First-principles data

NaLiSnO3 (space group C2) was studied in PBEsol, where its relative permittivity ε_r (electronic contribution, averaged over directions) equals 3.234 and its orientationally averaged refractive index in the long-wavelength limit equals 1.798. ordered Mg0.2Zn0.8S (space group I-4) (with the lattice vectors of MgZn4Se5) was studied in r2SCAN+D4, where its relative permittivity ε_r (electronic contribution, averaged over directions) equals 5.096, its orientationally averaged refractive index in the long-wavelength limit equals 2.257 and its optical birefringence (extraordinary minus ordinary) equals -0.001. In2LiAgSe4 (space group I-4) was studied in r²SCAN (remark: doubtful), where its relative permittivity ε_r (electronic contribution, averaged over directions) equals 6.403 and its orientationally averaged refractive index in the long-wavelength limit equals 2.530. Within r²SCAN, InBiO3 (space group Pnma) is found to have a relative permittivity ε_r (electronic contribution, averaged over directions) of 5.698 and an orientationally averaged refractive index in the long-wavelength limit of 2.387. SnCaBa2SeS3 (space group Pm) was studied in r²SCAN, where its relative permittivity ε_r (electronic contribution, averaged over directions) equals 6.058 and its orientationally averaged refractive index in the long-wavelength limit equals 2.461. Within PBEsol, Mg3CaO4 (space group Cmmm) is found to have a relative permittivity ε_r (electronic contribution, averaged over directions) of 3.467 and an orientationally averaged refractive index in the long-wavelength limit of 1.862. In2NaI3 (space group Immm) (biaxially strained by -3% in the (010) plane) was studied in r²SCAN, where its relative permittivity ε_r (electronic contribution, averaged over directions) equals 5.807 and its orientationally averaged refractive index in the long-wavelength limit equals 2.410. beta-NbNO was studied in PBEsol, where its relative permittivity ε_r (electronic contribution, averaged over directions) equals 10.67 and its orientationally averaged refractive index in the long-wavelength limit equals 3.266. Within r2SCAN+D3(BJ), P2S3 (space group Pnma) (remark: doubtful) is found to have a relative permittivity ε_r (electronic contribution, averaged over directions) of 10.31 and an orientationally averaged refractive index in the long-wavelength limit of 3.210. Cu2SrSiS4 (space group I-42m) ((001) biaxial strain, ε_∥ = +3.6%, ε_⊥ = 0) was studied in PBEsol (remark: doubtful), where its relative permittivity ε_r (electronic contribution, averaged over directions) equals 7.216 and its orientationally averaged refractive index in the long-wavelength limit equals 2.686. Within PBEsol, Al3Ga2InP6 (space group P3m1) (remark: doubtful) is found to have a relative permittivity ε_r (electronic contribution, averaged over directions) of 9.428 and an orientationally averaged refractive index in the long-wavelength limit of 3.071. Within r²SCAN, B1 CaTe (pressure: 1.5 GPa) is found to have a relative permittivity ε_r (electronic contribution, averaged over directions) of 5.992, an orientationally averaged refractive index in the long-wavelength limit of 2.448 and an optical birefringence (extraordinary minus ordinary) of 0.000. ordered In0.2Ga0.2Al0.6P (space group R3m) was studied in r2SCAN+D3(BJ), where its relative permittivity ε_r (electronic contribution, averaged over directions) equals 8.113 and its orientationally averaged refractive index in the long-wavelength limit equals 2.848. Within r²SCAN, Tl2YLaTe4 (space group P2/m) (remark: doubtful) is found to have a relative permittivity ε_r (electronic contribution, averaged over directions) of 8.401 and an orientationally averaged refractive index in the long-wavelength limit of 2.898. Within PBEsol, Mg2SiGeP4 (space group I-4) (remark: doubtful) is found to have a relative permittivity ε_r (electronic contribution, averaged over directions) of 9.345 and an orientationally averaged refractive index in the long-wavelength limit of 3.057. Ag2CdSiSe2Te2 (space group C2) was studied in HLE16 (remark: doubtful), where its relative permittivity ε_r (electronic contribution, averaged over directions) equals 6.175 and its orientationally averaged refractive index in the long-wavelength limit equals 2.485. Within HLE16, WZnBa2O6 (space group I4/mmm) (with the lattice vectors of Sr2ZnWO6) is found to have a relative permittivity ε_r (electronic contribution, averaged over directions) of 4.344, an orientationally averaged refractive index in the long-wavelength limit of 2.084 and an optical birefringence (extraordinary minus ordinary) of -0.001. ordered YCl1.5I1.5 (space group P-6) was studied in SG4, where its relative permittivity ε_r (electronic contribution, averaged over directions) equals 4.940, its orientationally averaged refractive index in the long-wavelength limit equals 2.223 and its optical birefringence (extraordinary minus ordinary) equals 0.173. Within PBEsol, NaGaGeS4 (space group I-4) is found to have a relative permittivity ε_r (electronic contribution, averaged over directions) of 5.010, an orientationally averaged refractive index in the long-wavelength limit of 2.238 and an optical birefringence (extraordinary minus ordinary) of -0.026. AlAsO4 (space group I41/amd) was studied in r2SCAN+D4, where its relative permittivity ε_r (electronic contribution, averaged over directions) equals 3.491, its orientationally averaged refractive index in the long-wavelength limit equals 1.868 and its optical birefringence (extraordinary minus ordinary) equals 0.170. Experimentally, AlAsO4 (trigonal, P3121) has a refractive index of 1.596 (at 589.6 nm). wurtzite BeO (+2% strain along [1-100], no Poisson relaxation) was studied in LDA, where its relative permittivity ε_r (electronic contribution, averaged over directions) equals 3.120 and its orientationally averaged refractive index in the long-wavelength limit equals 1.766. When unstrained BeO (alpha, P63mc) is measured, the electronic permittivity is 3 (300 K, approximate). When unstrained BeO (hexagonal, P63mc) is measured, the refractive index is 1.719 (293 K). Within r²SCAN, Cd2BeO3 (space group Imm2) (with the lattice vectors of BeMg2O3) (remark: doubtful) is found to have a relative permittivity ε_r (electronic contribution, averaged over directions) of 4.598 and an orientationally averaged refractive index in the long-wavelength limit of 2.144. Ge2N2O (space group Cmc21) was studied in r2SCAN+D3(BJ), where its relative permittivity ε_r (electronic contribution, averaged over directions) equals 3.834 and its orientationally averaged refractive index in the long-wavelength limit equals 1.958. As measured, Ge2N2O (phase not stated) has a refractive index of 1.8 (film, GeO2 layer nitrided by long ammonia anneal). Within r²SCAN, ordered Mg0.25Zn0.75Se (space group P-43m) is found to have a relative permittivity ε_r (electronic contribution, averaged over directions) of 5.787, an orientationally averaged refractive index in the long-wavelength limit of 2.406 and an optical birefringence (extraordinary minus ordinary) of 0.000. Within r2SCAN+D3(BJ), Sr2GeO4 (space group P21/m) is found to have a relative permittivity ε_r (electronic contribution, averaged over directions) of 3.076 and an orientationally averaged refractive index in the long-wavelength limit of 1.754. Within r2SCAN+D3(BJ)-ATM, MgCdAsO4F (space group C2/c) is found to have a relative permittivity ε_r (electronic contribution, averaged over directions) of 3.167 and an orientationally averaged refractive index in the long-wavelength limit of 1.780. zinc-blende SrO was studied in LDA, where its relative permittivity ε_r (electronic contribution, averaged over directions) equals 3.470, its orientationally averaged refractive index in the long-wavelength limit equals 1.863 and its optical birefringence (extraordinary minus ordinary) equals 0.000. In experiments on SrO (Fm-3m), the refractive index is 1.8695 (at 600 nm). In experiments on SrO (NaCl type, Fm-3m), the electronic permittivity is 3.31. ordered Ba0.5Sr1.5H3Br (space group Cm) was studied in r²SCAN, where its relative permittivity ε_r (electronic contribution, averaged over directions) equals 3.911 and its orientationally averaged refractive index in the long-wavelength limit equals 1.978. Ga2AlAsO7 (space group Cm) (with the lattice vectors of AlGa2PO7) was studied in r²SCAN, where its relative permittivity ε_r (electronic contribution, averaged over directions) equals 3.261 and its orientationally averaged refractive index in the long-wavelength limit equals 1.806. Within PBEsol, SnCu2O2 (space group C2/c) (remark: doubtful) is found to have a relative permittivity ε_r (electronic contribution, averaged over directions) of 11.36, an average lattice thermal conductivity at 300 K of 2.245 W/(m·K), an average κ_L at 300 K (isotopically pure) of 2.261 W/(m·K) and an orientationally averaged refractive index in the long-wavelength limit of 3.370. HfBaN2 (space group P4/nmm) was studied in LDA (remark: doubtful), where its relative permittivity ε_r (electronic contribution, averaged over directions) equals 7.625 and its orientationally averaged refractive index in the long-wavelength limit equals 2.761. MgCaSi2P4 (space group I-4) was studied in LDA (remark: doubtful), where its relative permittivity ε_r (electronic contribution, averaged over directions) equals 10.04 and its orientationally averaged refractive index in the long-wavelength limit equals 3.168.